First-principles data

B2 LaCd (at 2 GPa) was studied in GGA-PBEsol, where its bulk elastic modulus equals 59 GPa.

Within GGA-PBEsol, PtS (space group P4$_2$/mmc, tetragonal) is found to have a G$_{Hill}$ of 33.85 GPa, an isotropic Young's modulus in the Voigt–Reuss–Hill (VRH) scheme of 94.40 GPa, a stiffness matrix element C11 of 210.8 GPa, a stiffness matrix element C12 of 66.15 GPa, a stiffness matrix element C13 of 139.7 GPa and a stiffness matrix element C33 of 326.8 GPa.

LaIn$_2$ (space group P6$_3$/mmc, hexagonal) was studied in GGA-PBEsol, where its calculated band-gap energy equals 0.00 eV.

Zn$_4$SeO$_3$ (space group P$\bar{4}$3m, cubic) was studied in GGA-PBEsol, where its cell volume per atom equals 14.0 Å^3/atom.

B1 RbCl was studied in PBE+D3, where its calculated lowest direct band-gap energy E$_{dir}$ equals 4.846 eV. In the lab, it shows a band gap of 8.5 eV (NaCl structure).

fcc Ir (space group Fm-3m) (+3.6% uniaxial strain along [001]) was studied in r2SCAN meta-GGA, where its calculated band-gap energy equals 0.00 eV. Experiment gives unstrained Ir (fcc, Fm-3m) a band gap of 0 eV (a metal, no gap).

Ti$_3$NbH$_8$ (space group Pm$\bar{3}$m, cubic) was studied in GGA-PBEsol, where its D$_{calc}$ equals 4.726 g cm⁻³, its avg. NN distance r$_{NN}$ equals 1.904 angstrom, its lattice parameter a equals 4.413 angstrom, its average distance between Ti and its 8 nearest neighbours equals 1.901 angstrom and its average distance between Nb and its 8 nearest neighbours equals 1.941 angstrom.

Within GGA-PBEsol, Ta$_3$MoC$_2$ (space group P3m1, trigonal) is found to have an enthalpy of formation of -0.55 eV/atom.

Within DFT-LDA, hexagonal La$_2$O$_2$S (at 8 GPa) is found to have a hole conductivity effective mass (directional harmonic mean) of 1.507 m_0.

Within GGA-PBE, CuRh$_3$ (space group Pm$\bar{3}$m, cubic) is found to have a G$_{Hill}$ of 91.70 GPa, an isotropic Young's modulus in the Voigt–Reuss–Hill (VRH) scheme of 241.1 GPa, a largest normal-mode wavenumber at the simulation cell's Brillouin-zone center of 218.5 cm^-1, a ΔH$_{mix}$ from the Fm$\bar{3}$m end members Rh and Cu of 99.96 meV per atom, an isotropic Poisson ratio (VRH) of 0.315 and a polycrystalline longitudinal elastic wave velocity v$_l$ of 5.497 km s⁻¹.

WC-type VN was studied in r2SCAN meta-GGA, where its average DOS within approximately ±0.2 eV of the Fermi level equals 0.122 states/eV per atom.

Zn$_2$STe (space group R3m, rhombohedral) (+2.25% biaxial strain in the (0001) plane, other dimensions held) was studied in PBE+D3(BJ), where its calculated band-gap energy equals 0.38 eV. When unstrained ZnS0.5Te0.5 (alloy) is measured, the band gap is 2.36 eV.

Within PBE+D3, Li$_2$O (space group Fm$\bar{3}$m, cubic) (+1.2% biaxial strain in the (111) plane) is found to have a calculated band-gap energy of 5.03 eV. When unstrained Li2O (Fm-3m) is measured, the optical gap is 6.6 eV (optical absorption).

NbFe2Al (space group Fm-3m) (on the lattice of NbRu2Al) was studied in DFT-LDA, where its maximum spin magnetic moment on a single atom equals 0.000 μ_B.

Within GGA-PBEsol, Ge$_5$C (space group I$\bar{4}$m2, tetragonal) is found to have an average DOS within approximately ±0.2 eV of the Fermi level of 0.112 states/eV per atom, a G$_{Hill}$ of 54.08 GPa, an isotropic Young's modulus in the Voigt–Reuss–Hill (VRH) scheme of 134.4 GPa, a stiffness matrix element C11 of 154.2 GPa, a stiffness matrix element C12 of 49.69 GPa and a stiffness matrix element C13 of 56.84 GPa.

Within GGA-PBEsol, AlN (+2% biaxial strain in the (0001) plane) is found to have a lattice parameter a of 3.175 angstrom, a unit-cell parameter c of 4.920 angstrom, a D$_{calc}$ of 3.170 g cm⁻³, an avg. NN distance r$_{NN}$ of 1.909 angstrom, a smallest first-neighbour distance of aluminum of 1.909 angstrom and a largest Al–ligand distance in the first coordination shell of 1.914 angstrom. In experiments on unstrained AlN (P63mc), the density is 3.25 g/cm³ (ceramic). In experiments on unstrained AlN (wurtzite, P63mc), a = 3.112 Å (300 K).